Calculated properties

We ran GGA-PBE on NiRu3Si8 (space group Pm-3m) and found that its heat of formation is -0.29 eV/atom.

We ran GGA-PBEsol on BiBa2NbO6 (space group P4/mmm) and found that its elastic constant C33 is 236.2 GPa and its elastic constant C44 is 41.53 GPa.

We ran PET-OMAD-S (machine-learned potential) on Al7As6Sb (space group I-4m2) and found that its atomic volume is 23.7 Å³/atom.

When Li2Cu2WS4 (space group I-42m) is calculated with PET-OMat-S (machine-learned potential), the arithmetic mean of the Voigt and Reuss shear moduli is 23.27 GPa, the aggregate Young's modulus Y (VRH) is 59.99 GPa, the elastic constant C11 is 73.45 GPa, the elastic constant C12 is 33.25 GPa, the elastic constant C13 is 34.90 GPa and the elastic constant C33 is 74.10 GPa.

We ran SevenNet-l3i5+D3(BJ) (machine-learned potential) on a 2D sheet of YTe2I2 and found that its heat of formation is -1.00 eV/atom.

When ZrNbN2 (space group P4/mmm) is calculated with r²SCAN (remark: without LO-TO splitting), the highest-frequency Γ mode without LO–TO splitting is 518 1/cm.

We ran GW (G0W0 from PBE) on half-Heusler ScPtSb and found that its calculated direct band gap is 0.725 eV.

When aragonite-type SrCO3 is calculated with rSCAN (remark: doubtful), the hole effective mass m_h* harmonically averaged over directions is 1.975 m₀.

We ran PET-MAD-S 1.6 (machine-learned potential) on WMo2N3 (space group Cmc2_1) (at 10 GPa) and found that its atomic volume is 9.7 Å³/atom.

When rock salt CaSe (-0.75% uniaxial strain along [110]) is calculated with GW (G0W0 from PBE), the calculated direct band gap is 4.392 eV. In the lab, unstrained CaSe (Fm-3m) shows a smallest direct gap of 4.9 eV.

We ran GGA-PBEsol on Li2CuBi (space group Fm-3m) and found that its atomic volume is 16.4 Å³/atom.

We ran PET-OMAD-S (machine-learned potential) on CaLaSn6 (space group P4/mmm) and found that its lowest optical-branch frequency at the BZ center (negative for an imaginary mode) is 45.07 1/cm.